Computed values

Compound; Symmetry; System; expt.; Functional; Remark; Result
Pd6GeSi2; P-6; -3% biaxial strain in the (0001) plane; -; DFT (PBE); doubtful: the k-mesh, or the interpolation on it, may be too coarse; density of states within about 0.2 eV of the Fermi level 0.239 states/eV per atom
NiSi (nickel monosilicide); Pmmn; +2.4% biaxial strain in (100), no Poisson relaxation; -; RPBE; -; "density of states within about 0.2 eV of the Fermi level 0.287 states/eV per atom; mean Fermi velocity 5.623 10⁵ m/s"
chalcopyrite LiInTe2; I-42d; -; -; DFT (PBEsol); -; lowest optical phonon at the zone centre (negative if imaginary) 38.54 cm⁻¹
SnPtSe₄; -; freestanding sheet, uniaxial strain εyy = +1.2%, y in-plane and ⊥ shortest lattice vector; -; PET-OMAD-S+D3(BJ) (machine-learned potential); -; "energy relative to the unstrained cell 1.045 meV/atom; uniaxial stress, positive in tension 0.708 N/m"
Si₂CGe; Cm; -; -; r2SCAN+D3(BJ); doubtful: it includes the strain energy of another functional's geometry; formation energy 0.16 eV per atom
ordered Ge₀.₅Si₀.₅O₂; P6₃; -; -; rigid-ion Morse (force field); doubtful; volume 18.9 Å³ per atom
TaMo₃S₆Te₂; P6̄m2; -; -; r2SCAN+rVV10; -; density of states within about 0.4 eV of the Fermi level 0.210 states/eV per atom
Pd3Cu3Sn2; R-3m; at 4 GPa; -; PET-MAD-S 1.6 (machine-learned potential); -; volume 14.6 Å³ per atom
Ge2PbC3; -; sheet, +2.4% biaxial strain in its plane; -; RPBE; -; density of states within about 0.2 eV of the Fermi level 0.152 states/eV per atom
BaCaVO₄; I4mm; -3% equibiaxial strain in (100); -; DFT (PBEsol); -; magnetic moment 0.11 μB per atom
ZnV2O4; I41/amd; -1.2% uniaxial strain along [110]; unstrained ZnV2O4 (I41/amd): ordered moment 0.65 μB (for V, 1.8 K, neutron powder diffraction); DFT (PBE); -; "density of states within about 0.4 eV of the Fermi level 0.616 states/eV per atom; largest spin moment on one atom 1.337 μB; energy relative to the unstrained cell 0.686 meV/atom; uniaxial stress, positive in tension -1.573 GPa"
NaYbS2; R-3m; -; band gap 2.7 eV (optical absorption); HSEsol; 4f levels left out; calculated band gap 3.14 eV
SnGe₅; C2/m; -0.5% equibiaxial strain in (001); -; DFT-LDA; -; volume 23.4 Å³ per atom
zinc-blende aluminum antimonide; -; -; volume 28.86 Å³/atom (diffraction); r2SCAN meta-GGA; -; volume 29.6 Å³ per atom
ordered Zn₀.₂₅Cd₀.₇₅Se; I4̄2m; -2.4% axial strain in the [110] direction; -; HSE06 hybrid DFT; -; calculated band gap 1.49 eV
PtCu₅; P4/mmm; -; -; RPBE; -; volume 13.1 Å³ per atom
K₃RbSeTe₄; Ima2; -; -; PBEsol+D3; -; volume 39.5 Å³ per atom
ordered Ti₀.₅Hf₀.₅Si₀.₅Ge₀.₅; Pmm2; same cell size and shape as TiTaSiGe; -; DFT (PBEsol); -; density of states within about 0.2 eV of the Fermi level 0.585 states/eV per atom
ordered Si₀.₅Sn₀.₅; Cm; -1.5% equibiaxial strain in (001); -; DFT (PBEsol); -; "density of states within about 0.2 eV of the Fermi level 0.093 states/eV per atom; energy relative to the unstrained cell 4.320 meV/atom; mean in-plane stress, positive in tension -1.690 GPa"
SiS2-type beryllium chloride; -; -; a = 5.285, b = 9.807, c = 5.227 Å (diffraction, on the paper's own axes), density 1.9 g/cm³ (orthorhombic); PBE+D3(BJ); -; "lattice constant a 5.188 Å; lattice constant b 9.802 Å; lattice constant c 5.193 Å; density 2.010 g/cm³; mean distance to the nearest neighbour 2.027 Å; shortest distance from Be to another atom 2.027 Å"
AlAsO₄ (aluminum arsenate); P3₁21; +3% equibiaxial strain in (0001); -; SevenNet-l3i5+D3(BJ) (machine-learned potential); -; "energy relative to the unstrained cell 4.683 meV/atom; mean in-plane stress, positive in tension 1.731 GPa"
AlN (aluminum nitride); -; freestanding sheet; -; DFT-LDA; -; electron affinity 2.60 eV
ordered Cd₀.₂₅Hg₀.₇₅S₀.₇₅Te₀.₂₅; P3m1; -; -; DFT (PBEsol); -; bulk modulus 53 GPa
MnAu₂; I4/mmm; -; -; DFT (PBEsol); -; volume 16.1 Å³ per atom
AgCuAl; P3m1; -; -; DFT (PBEsol); -; bulk modulus 120 GPa
Mg2SnGeO6; R3; -; -; vdW-DF-cx; -; hole mass (harmonic mean over directions) 1.964 m_e
Mg₂HfGeO₆; R3; -; -; HSE06@PBE; -; calculated band gap 5.44 eV
Ca2RuO4; Cmce; -; -; DFT-LDA; -; calculated band gap 0.00 eV
HfNbN₂; C2/m; -1.2% axial strain in the [100] direction; -; DFT (PBEsol); -; density of states within about 0.2 eV of the Fermi level 0.342 states/eV per atom
anatase HfO2; I41/amd; -; HfO2 (P21/c): volume 11.53 Å³/atom (diffraction); PET-OMAD-S (machine-learned potential); -; volume 13.8 Å³ per atom
ordered W₀.₅Mo₀.₅N; P6̄m2; -; -; DFT (PBEsol); -; "density of states within about 0.4 eV of the Fermi level 0.383 states/eV per atom; energy relative to the P3m1 order with 6% unlike pairs -2.579 meV/atom"
WSeTe; -; sheet, -0.5% biaxial strain in its plane; -; HSE06 hybrid DFT; doubtful; ionization energy 5.62 eV